{"formula": "tetragonal LiMnF5", "sg": "I-4, No. 82", "xc": "r²SCAN+U", "volume [Å³ per atom]": 11.6}
{"formula": "orthorhombic MoPO4", "sg": "Pnma, No. 62", "case": "transition: Néel", "xc": "r²SCAN+U fit to orders", "mean-field Néel temperature by the fit to orders [K]": 105, "Curie-Weiss temperature by the fit to orders [K]": -109}
{"formula": "orthorhombic Rb2TiTe3", "sg": "Cmcm, No. 63", "xc": "GGA-PBE", "density [g/cm³]": 4.07, "energy above competing phases [meV/atom]": -63, "cohesive energy [eV/atom]": 3.26}
{"formula": "tetragonal Cs3MnO4", "sg": "I-42m, No. 121", "xc": "r²SCAN+U", "remark": "the magnetic order is undecided", "net magnetic moment [μB per atom]": 0.25}
{"formula": "NaLiWO4", "sg": "Imma", "xc": "GGA-PBE", "volume [Å³ per atom]": 12.8}
{"formula": "tetragonal LiGaSe2", "sg": "I-42d, No. 122", "xc": "HSE", "calculated band gap [eV]": 3.24, "experiment": "band gap 3.4 eV (powder, optical band gap)"}
{"formula": "trigonal Mg3Zn3As4", "sg": "P3m1, No. 156", "xc": "r²SCAN+rVV10", "volume [Å³ per atom]": 19.3}
{"formula": "tetragonal Np2Se4S", "sg": "P42/nmc, No. 137", "xc": "r²SCAN", "formation energy [eV per atom]": -1.48}